Simulation summary

Task: estimate the PBEsol result for a (010) surface slab of YbNi (approximately 10 Å thick, with Pt on the outermost Ni sites).
Answer: work function φ 3.57 eV

Q: What does PBEsol give for the (10-10) surface of NiPd5 [R32, No. 155] (film 5.4 angstroms in thickness)?
A: The work function φ is 4.99 eV.

Task: estimate the r²SCAN result for the (001) surface of Zn2Au2Ti [Cmcm, No. 63] (film 8.6 angstroms in thickness).
Answer: work function φ 4.49 eV

Task: estimate the HSE06 result for the (100) surface of Y5PdTe4 [I4/m] (9.5 Å film).
Answer: work function φ 2.89 eV

Task: estimate the r2SCAN+SOC result for the (11-20) surface of InTi4GeN2 [P-6m2, No. 187] (film 4.5 angstroms in thickness).
Answer: work function φ 3.51 eV

Task: estimate the HSE03 result for the (110) surface of Ir2MnHf3 [P4/mmm, No. 123] (film 4.6 angstroms in thickness).
Answer: work function φ 4.12 eV

Task: estimate the HSE06 result for the (110) surface of NiMoTiHf [P4mm, No. 99] (film 6.7 angstroms in thickness).
Answer: work function φ 4.17 eV

Task: estimate the HSE06 result for the (010) surface of AlTi2 [Pnma, No. 62] (film 9.0 angstroms in thickness).
Answer: work function φ 4.46 eV

Q: What does HISS give for the (001) surface of pyrite-type LiO2 (film 7.2 angstroms in thickness)?
A: The work function φ is 5.80 eV.

Q: What does r²SCAN give for the (0001) surface of MnFe4 [R-3m] (12.1 Å film)?
A: The work function φ is 3.77 eV.

Task: estimate the r2SCAN+SOC result for the (110) surface of TaPt2 [I4/mmm] (7.2 Å film).
Answer: work function φ 4.90 eV

Task: estimate the optPBE-vdW result for the (010) surface of NiPdCa3 [P2_1/m, No. 11] (film 8.3 angstroms in thickness).
Answer: work function φ 3.05 eV

Q: What does PBEsol give for the (010) surface of AlBa2 [C2/m, No. 12] (film 4.5 angstroms in thickness)?
A: The work function φ is 2.28 eV.

Task: estimate the LDA result for the (100) surface of Zn5Au2Co [I4/mmm, No. 139] (film 3.9 angstroms in thickness).
Answer: work function φ 4.59 eV

Q: What does PBEsol give for a (10-10) surface slab of BiAu (approximately 12 Å thick, with Sn on the outermost Bi sites) (remark: doubtful)?
A: The work function φ is 4.28 eV.

Q: What does PBEsol give for the (100) surface of AuIrTi [C2/m, No. 12] (film 13.1 angstroms in thickness)?
A: The work function φ is 4.87 eV.

Q: What does HSE06 give for the (001) surface of RhAsP [P2_1, No. 4] (film 13.7 angstroms in thickness) (remark: doubtful)?
A: The work function φ is 5.09 eV.

Task: estimate the TM result for the (100) surface of AgAuHf [P4/nmm, No. 129] (film 5.1 angstroms in thickness).
Answer: work function φ 4.00 eV

Task: estimate the SCAN+rVV10 result for the (110) surface of Hf2TaIr [P4/mmm] (9.2 Å film).
Answer: work function φ 4.28 eV

Q: What does r²SCAN give for a (110) surface slab of Ag3Pt2 (thickness ≈ 9 Å, indexed as {210} in the underlying cubic cell)?
A: The work function φ is 4.68 eV.

Task: estimate the vdW-DF2 result for a sheet of MoReS3Te [Pm] (5 layers) (remark: doubtful).
Answer: work function φ 4.16 eV

Task: estimate the rMS-RPBEl result for the (10-10) surface of PtRu4 [P6_3/mmc, No. 194] (film 9.4 angstroms in thickness).
Answer: work function φ 4.81 eV

Q: What does r²SCAN give for the (001) surface of V [Pm-3n, No. 223] (film 6.5 angstroms in thickness)?
A: The work function φ is 4.34 eV.
Experimentally, V (Im-3m) has a work function of 4.3 eV.

Task: estimate the HSE06 result for the (100) surface of Sn3RuLa [I4mm, No. 107] (film 7.1 angstroms in thickness).
Answer: work function φ 4.08 eV

Task: estimate the PBEsol result for the (10-10) surface of PdNi5 [P-3m1] (6.6 Å film).
Answer: work function φ 4.95 eV

Q: What does HSE06 give for the (010) surface of CoPt2Ni3 [Cm] (7.9 Å film)?
A: The work function φ is 4.46 eV.

Q: What does HSE06 give for the (010) surface of Sn2Au2CuAg [Cmme, No. 67] (film 19.9 angstroms in thickness)?
A: The work function φ is 4.58 eV.

Task: estimate the vdW-DF2 result for the (110) surface of NbTi [I4/mmm, No. 139] (film 14.7 angstroms in thickness).
Answer: work function φ 3.90 eV

Task: estimate the r²SCAN result for the (10-10) surface of Co3Y2Ge [P6_3/mmc, No. 194] (film 13.4 angstroms in thickness).
Answer: work function φ 2.98 eV

Task: estimate the r2SCAN+SOC result for the (100) surface of AgAu2Pd6 [C2/m, No. 12] (film 8.4 angstroms in thickness).
Answer: work function φ 4.95 eV

Q: What does HSE06 give for the (11-20) surface of RuO3 [P6_322, No. 182] (film 7.1 angstroms in thickness)?
A: The work function φ is 7.00 eV.

Q: What does PBEsol give for the (001) surface of B19 MoRh [Pmma] (19.1 Å film)?
A: The work function φ is 4.94 eV.